crystal & space group & system & method & remark & result & observed \\
\hline
Ca$_2$Fe$_3$Sb(PO$_4$)$_6$ & R3, rhombohedral & - & r2SCAN+U & - & net magnetic moment μ 0.1 μ_B/atom & - \\
Mo$_2$C$_8$O$_2$NCl$_4$ & P2/m, monoclinic & - & r2SCAN+rVV10 & - & mass per unit volume 3.31 g/cm3; energy above the convex hull of competing phases 65 meV/atom; E$_{coh}$ 5.93 eV atom⁻¹; density of states at the Fermi energy 0.23 per eV per atom & - \\
Be2SeS & I-42d & temperature: 300, mass of: S, mass: 127.6 & Boltzmann equation in r2SCAN, with S's mass set to 127.6 & - & κ$_l$,avg (300 K, BTE, r2SCAN, mass of one element modified) 56.85 W/mK; r2SCAN Boltzmann-transport lattice thermal conductivity κ$_l$ along the best-conducting direction at 300 K after mass substitution on one element 60.05 W/mK; lattice thermal conductivity along the least conductive direction at 300 K (BTE, r2SCAN, one element's atomic mass modified) 55.24 W/mK; r2SCAN-BTE phonon thermal conductivity anisotropy factor (highest/lowest direction) at 300 K after changing the atomic mass of one element 1.09; isotopically pure average lattice thermal conductivity at 300 K (r2SCAN, BTE, one element's mass changed) 73.18 W/mK; mean phonon Γ/ω at 300 K (r2SCAN BTE, atomic mass of one species altered) 0.40 % & - \\
Ge$_4$AsTe$_4$ & Cm, monoclinic & - & HSE06 & - & theoretical E$_g$ 0.6 eV & - \\
ordered SnSe$_{0.5}$S$_{0.5}$ & Pmc2$_1$, orthorhombic & temperature: 900, bands: hse06, carriers: holes, doping: 19 & perturbation theory (r2SCAN) & - & electronic dielectric constant supplied to AMSET 13.9 & - \\
BeAl$_2$Ta$_2$O$_9$ (beryllium aluminum tantalum oxide) & R$\bar{3}$c, rhombohedral & temperature: 300 & Boltzmann equation in the hybrid HSE06 & - & HSE06 lattice thermal conductivity κ$_{lat}$ at 300 K, averaged over x, y and z 13.2 W/mK; HSE06 Boltzmann-transport lattice thermal conductivity κ$_l$ along the poorest-conducting direction at 300 K 12.94 W/mK; ratio of κ$_L$ along the most conductive direction to that along the least conductive at 300 K (Boltzmann transport, HSE06) 1.06; average fractional linewidth Γ/ω at T = 300 K from the HSE06 phonon BTE 1.11 %; proportion of lattice thermal conductivity due to interband phonon tunnelling at 300 K (Boltzmann transport, HSE06) 5.22 % & - \\
Zn(OH)$_2$·H$_2$O & P1, triclinic & - & r2SCAN & - & net magnetic moment μ 0.0 μ_B/atom & - \\
ZnGa$_2$SnAs$_4$ (zinc gallium tin arsenide) & I$\bar{4}$, tetragonal & (101) surface & r2SCAN & - & surface energy per unit area 0.8 J/m² & - \\
CdGeAs2 & Pna21 & wavelength: 850, thickness: 800, diameter: 10, bias: 2.8, gap: HSE06, bands: hse06 & HSE06, with r2SCAN's spin-orbit correction & - & theoretical bandgap of the photodiode absorber 0.60 eV & - \\
intermetallic Pd$_5$CuHg$_3$ & C2/m, monoclinic & - & r2SCAN & - & net magnetic moment μ 0.0 μ_B/atom & - \\
YBiO3 & Pnma & - & HSE06+D3 & - & formation energy -2.4 eV atom⁻¹ & - \\
BeSiS$_3$ & Cmc2$_1$, orthorhombic & - & HSE06+D3 & - & net magnetic moment μ 0.0 μ_B/atom & - \\
SiSe$_2$ & I$\bar{4}$2d, tetragonal & - & r2SCAN & - & theoretical direct gap E$_g$^dir 2.95 eV & - \\
PbCdSiS$_4$ & P2$_1$2$_1$2$_1$, orthorhombic & - & r2SCAN+rVV10 & - & a-axis lattice thermal conductivity at 300 K (r2SCAN, phonon BTE) 0.47 W/mK; BTE-calculated b-direction phonon thermal conductivity κ$_{ph}$ at 300 K in r2SCAN 0.53 W/mK; lattice thermal conductivity κ$_L$ in the c direction at 300 K from the phonon BTE with the r2SCAN functional 0.55 W/mK; r2SCAN BTE mean free path Λ$_{50}$ at 50% thermal conductivity accumulation at 300 K 9.0 nm; mean κ$_{lat}$ at 300 K with no phonon–isotope scattering (r2SCAN phonon BTE) 0.52 W/mK; 4-phonon to total scattering rate ratio for heat-carrying modes (phonon BTE, r2SCAN, 300 K) 15.7 % & - \\
Rb$_2$Hg$_7$S$_8$ (rubidium mercury sulfide) & P$\bar{3}$m1, trigonal & - & r2SCAN+rVV10 & - & formation energy -0.4 eV atom⁻¹ & - \\
CuNi$_3$O$_6$ (copper nickel oxide) & Cmmm, orthorhombic & - & r2SCAN & - & net magnetic moment μ 0.1 μ_B/atom & - \\
intermetallic Sc$_2$WOs$_3$ & P6$_3$/mmc, hexagonal & - & isotropic Eliashberg theory in r2SCAN & - & T$_c$ (iso. Eliashberg, r2SCAN) 6.8 K & - \\
IrSbAs & P21/c & temperature: 600, bands: hse06, carriers: holes, doping: 19 & phonons at Γ and the response to a field (r2SCAN+rVV10) & - & AMSET input static dielectric constant ε$_0$ 26.1; effective polar optical phonon energy 27 meV & - \\
BeCdAs$_4$ (beryllium cadmium arsenide) & F222, orthorhombic & (010) surface & r2SCAN+rVV10 & may be polar & surface energy per unit area 0.8 J/m² & - \\
HfV$_3$O$_9$ (hafnium vanadium oxide) & Cmc2$_1$, orthorhombic & - & r2SCAN+U & - & theoretical direct gap E$_g$^dir 1.68 eV & - \\
ordered ZnGe$_{0.5}$Si$_{0.5}$As$_2$ & I$\bar{4}$2m, tetragonal & (114) surface & r2SCAN+rVV10 & - & surface energy per unit area 0.9 J/m² & - \\
olivine Fe$_2$GeS$_4$ & - & - & r2SCAN & - & mass per unit volume 3.96 g/cm3; energy above the convex hull of competing phases 42 meV/atom; E$_{coh}$ 4.03 eV atom⁻¹ & - \\
Ba$_9$Cd$_4$Sb$_8$Te & Pmc2$_1$, orthorhombic & - & HSE06 & - & theoretical E$_g$ 0.5 eV & - \\
AlMo3O8 & P-1 & - & r2SCAN & - & volume per atom 10 Å³/atom & - \\
GaAl$_2$N$_3$ (gallium aluminum nitride) & I$\bar{4}$m2, tetragonal & - & HSE06 & - & theoretical E$_g$ 4.5 eV & GaAl2N3 (alloy, P63mc): band gap = 4.87 eV (film, optical transmittance and reflectance) \\
PdPo$_7$O$_{16}$ & C2, monoclinic & temperature: 300 & r2SCAN & - & lattice thermal conductivity κ$_L$ in the c direction at 300 K from the phonon BTE with the r2SCAN functional 1.52 W/mK & - \\
NaFePtO$_4$ (sodium iron platinum oxide) & Pmc2$_1$, orthorhombic & - & r2SCAN+U & - & bulk modulus B 157 GPa & - \\
PrIr2Si2 & Pnma & (101) surface & r2SCAN & - & surface energy per unit area 1.5 J/m² & - \\
Ta5VRe4 & P4/mmm & (110) surface & PBEsol & - & surface energy per unit area 3.3 J/m² & - \\
CO$_2$-I & - & (100) surface & r2SCAN+rVV10 & - & surface energy per unit area 0.1 J/m² & - \\
ReOsGaAl2Si & C2 & (001) surface & r2SCAN & may be polar & surface energy per unit area 2.1 J/m² & - \\
PbLuBi$_3$Si$_3$O$_{13}$ & P6$_3$, hexagonal & - & r2SCAN & - & net magnetic moment μ 0.0 μ_B/atom & - \\